DFT results

[PBEsol] F2 S1 Sc2 Se1 in P2_1/m, superlattice with 4/4 periodicity: formation energy from the elements = -2.7 eV atom⁻¹
[HSE12s] Fe2 Mo1 Ta4 W1 in P4/mmm, superlattice with 1/1 periodicity: magnetic moment per atom = 0.4 μ_B/atom
[PBEsol] Pd3S in Cmcm: formation energy from the elements = -0.3 eV atom⁻¹
[r²SCAN] S4 Sn1 Ti1 in P-4m2, superlattice with 2/2 periodicity: electron effective mass = 0.53 m₀
[r2SCAN+SOC] BaSrAu2P2 in I-4m2, 1 + 1 superlattice: electronic DOS in a window of about ±0.4 eV centered on the Fermi energy = 0.216 states/eV per atom
[PET-OMAD-S+D3(BJ) (machine-learned potential)] Bi1 In1 Se2 in R-3m: formation energy from the elements = -0.4 eV atom⁻¹
[LDA] Bi1 In1 Se1 Te1 in R3m, superlattice with 1/1 periodicity: mean atomic volume = 29 Å^3/atom
[r²SCAN] Fe1 Mn1 Zn2 Zr4 in Pmma, superlattice with 2/2 periodicity: R at 589 nm = 55.27 %, 589 nm refractive index = 3.846, extinction coefficient κ (λ = 589 nm) = 3.302, 193 nm refractive index = 1.187, extinction coefficient κ (λ = 193 nm) = 2.311
[LDA] Cd1 Mg1 N1 Sc1 in P2/m, superlattice with 1/1 periodicity: electronic DOS in a window of about ±0.4 eV centered on the Fermi energy = 0.732 states/eV per atom
[r²SCAN] Cr10 Mo1 W1 in Pmmm, superlattice with 1/1 periodicity: mean atomic volume = 12 Å^3/atom
[PBEsol] full-Heusler FeCo2Ga: mean atomic volume = 11 Å^3/atom; vs lab value: volume = 11.80 Å³/atom (diffraction)
[PET-MAD-S 1.6 (machine-learned potential)] Al1 Cu2 In1 S2 Se1 Te1 in P1, superlattice with 3/3 periodicity: mean atomic volume = 23 Å^3/atom
[r²SCAN] Ag2 Pt1 in P-3m1: electronic DOS in a window of about ±0.4 eV centered on the Fermi energy = 0.346 states/eV per atom
[r²SCAN] InGa2As2Sb in Imm2: formation energy from the elements = -0.3 eV atom⁻¹
[HSE06] Fe4 K1 Rb1 Se4 in P4/mmm, superlattice with 1/1 periodicity: magnetic moment per atom = 1.4 μ_B/atom
[PBEsol] Cd3 Mg1 S2 Se2 in R3m, superlattice with 4/4 periodicity: electron effective mass = 0.11 m₀
[TPSS] Ga1 Ir1 Ru1 Ti1 in F-43m, superlattice with 1/1 periodicity (remark: doubtful: it includes the strain energy of another functional's geometry): formation energy from the elements = -0.8 eV atom⁻¹
[HSE06+BSE] wurtzite-derived Zn2PN3: n at 589 nm including e–h interaction = 2.344
[HSE06] Na2SrSe2 in P-3m1: mean atomic volume = 28 Å^3/atom
[PET-OMat-S (machine-learned potential)] Fe3 Mo1 in Cmcm: mean atomic volume = 12 Å^3/atom
[r²SCAN] MoSi2-type Au2Al: electronic DOS in a window of about ±0.4 eV centered on the Fermi energy = 0.225 states/eV per atom
[r²SCAN] rutile WO2 in P42/mnm: bulk modulus B = 317 GPa
[r²SCAN] Cd1 Pd2 Pt2 Sc2 Zn1 in P-4m2, superlattice with 1/1 periodicity: formation energy from the elements = -0.9 eV atom⁻¹
[SevenNet-l3i5 (machine-learned potential)] Ba1 H2 In2 Sn2 Sr1 in Pc, superlattice with 2/2 periodicity: G_VRH = 11.64 GPa, VRH-averaged elastic modulus E = 31.14 GPa, Poisson's ratio (Hill) = 0.337, longitudinal sound speed in the polycrystalline material = 2.969 km s⁻¹, S-wave velocity of the polycrystalline material = 1.471 km s⁻¹, θ_D from elastic constants = 164.3 K